layered perovskite strontium pyroniobate in Cmc2<sub>1</sub>; SevenNet-l3i5 (machine-learned potential); volume per atom 14.5 Å³ per atom [observed: volume 13.58 Å³/atom (diffraction)]
MgCu2Se2 in R-3m, (11-20) surface, 15.7 Å film; PBEsol+D3; surface energy per unit area 0.97 J/m^2
Ni<sub>10</sub>HgAu in C2/m; AM05 (remark: doubtful: it includes the strain energy of another functional's geometry); heat of formation 0.10 eV atom⁻¹
Ti<sub>3</sub>PtSi<sub>4</sub> in Pm; r2SCAN+SOC; density of electronic states g(E) within roughly 0.4 eV on either side of the Fermi level 0.555 states/eV per atom
LaZrGe in P4/nmm, V<sub>Ge</sub><sup>0</sup>, 24 atoms/cell; r2SCAN+D3(BJ)+SOC; density of electronic states g(E) within roughly 0.4 eV on either side of the Fermi level 1.125 states/eV per atom
SrZnGa<sub>2</sub>(001) surface in Cmcm, 10.1 Å thick film; PBEsol; workfunction 4.00 eV
TaMoRh<sub>3</sub>Co<sub>3</sub> in P-6m2; LDA; density of electronic states g(E) within roughly 0.4 eV on either side of the Fermi level 0.939 states/eV per atom; spin polarization ratio near the Fermi energy -0.46 %; largest local spin magnetic moment μ<sub>spin</sub> 0.052 μ_B
TiAl<sub>6</sub> in C2/m, V<sub>Al</sub><sup>0</sup> (next to 12 Al), 56 atoms/cell; PBEsol; density of electronic states g(E) within roughly 0.4 eV on either side of the Fermi level 0.641 states/eV per atom
La<sub>4</sub>Lu<sub>2</sub>IrTe<sub>2</sub> in Amm2; optPBE-vdW (remark: doubtful: the cell and its end members may not have kept one structure); E<sub>mix</sub> (ref. La<sub>6</sub>IrTe<sub>2</sub> and Lu<sub>6</sub>IrTe<sub>2</sub>, both P-62m) 118.5 meV atom⁻¹
Hf<sub>2</sub>Co<sub>6</sub>B(111) surface in Fm-3m, 8.6 Å thick film; PBEsol+DMFT; calculated bandgap 0.00 eV
Ba2HgPSb in P21/m; r2SCAN (remark: doubtful); electron band mass 0.50 m_0
Zr<sub>6</sub>CN<sub>3</sub> in C2; PET-OMat-S (machine-learned potential); polycrystalline transverse sound velocity 3.957 km s⁻¹; elastic Debye temperature θ<sub>D</sub> 530.4 K
ScRuPtSn(100) surface in I-4m2, 4.3 Å thick film; HISS; workfunction 3.58 eV
Ag2BiAlS4 in Pmn21; r2SCAN; unit-cell parameter a 8.930 angstrom; unit cell dimension b 6.715 angstrom; lattice constant c 6.368 angstrom
YCuS<sub>2</sub> in P3m1; PBEsol; heat of formation -1.44 eV atom⁻¹
Al2SbBi in I-42d, (110) surface, 8.8 Å film; vdW-DF2; valence band maximum below the vacuum level 4.63 eV
Fe<sub>5</sub>PtPdNi<sub>3</sub> in Amm2; SOGGA; net spin moment 1.62 Bohr magnetons per atom
Zr<sub>6</sub>VSb<sub>2</sub> in P31m; PBEsol+DMFT; largest long-lived d-shell local moment in the paramagnetic state 0.283 μ_B; largest equal-time local magnetic moment of any d shell 1.926 μ_B
Sb5Se8 in F-43m, (001) surface, 5.8 Å film; PBEsol; workfunction 4.69 eV
HfZr2CN2 in I4/mmm, (110) surface, 9.1 Å film; MS-B86bl; workfunction 2.20 eV
HfCo<sub>6</sub>Ga<sub>5</sub>(010) surface in Cmmm, 6.1 Å thick film; HISS; calculated bandgap 0.00 eV
MgHfPt14 in P4/mmm, neutral Hf-on-Pt antisite (site 1 of 5), 32-atom cell, from the pure elements; r2SCAN; E<sub>form</sub> -4.17 eV
Rb<sub>2</sub>KAs in P6<sub>3</sub>/mmc, F<sub>i</sub><sup>0</sup>, 32 atoms per supercell, pure elements as reference; r2SCAN; E<sub>form</sub> -4.83 eV
TiSnSe4 in P2/c, sheet, 1 layer; r2SCAN+D3(BJ); calculated smallest direct gap 0.651 eV
Ta3W3Mo2 in Immm, (010) surface, 11.3 Å film; HSE06; density of electronic states g(E) within roughly 0.2 eV on either side of the Fermi level 0.504 states/eV per atom
KCl2 in C2/m; TPSS; calculated smallest direct gap 3.255 eV
WMoS<sub>4</sub> in P-6m2, Te<sub>S</sub> (next to 3 Mo), 1 out of 16; HSE06+D3(BJ); calculated largest E<sub>g</sub> near the Fermi energy 1.179 eV; calculated ε(lowest unoccupied) − ε(highest occupied) 1.179 eV [observed: undoped WMoS4 (alloy, P63/mmc): band gap 1.4 eV (photoluminescence at ambient conditions)]
TiW<sub>6</sub>(11-20) surface in R-3, 17.6 Å thick film; r2SCAN; calculated bandgap 0.00 eV
CaMgSbI in R-3m; r2SCAN+D3(BJ); calculated bandgap 1.86 eV
La<sub>2</sub>OS<sub>2</sub> in Ibam, La<sub>i</sub><sup>0</sup>, 30 atoms per supercell, pure elements as reference; rSCAN (remark: doubtful: it includes the strain energy of another functional's geometry); E<sub>form</sub> 2.81 eV
TaSnSSe<sub>3</sub> in P3m1, Sn<sub>Ta</sub><sup>0</sup>, 24 atoms per supercell, pure elements as reference; r2SCAN+rVV10 (remark: doubtful: it includes the strain energy of another functional's geometry); E<sub>form</sub> 1.41 eV
Rb<sub>4</sub>KF<sub>5</sub>(100) surface in I4/m, 8.8 Å thick film; PBEsol; calculated smallest direct gap 4.792 eV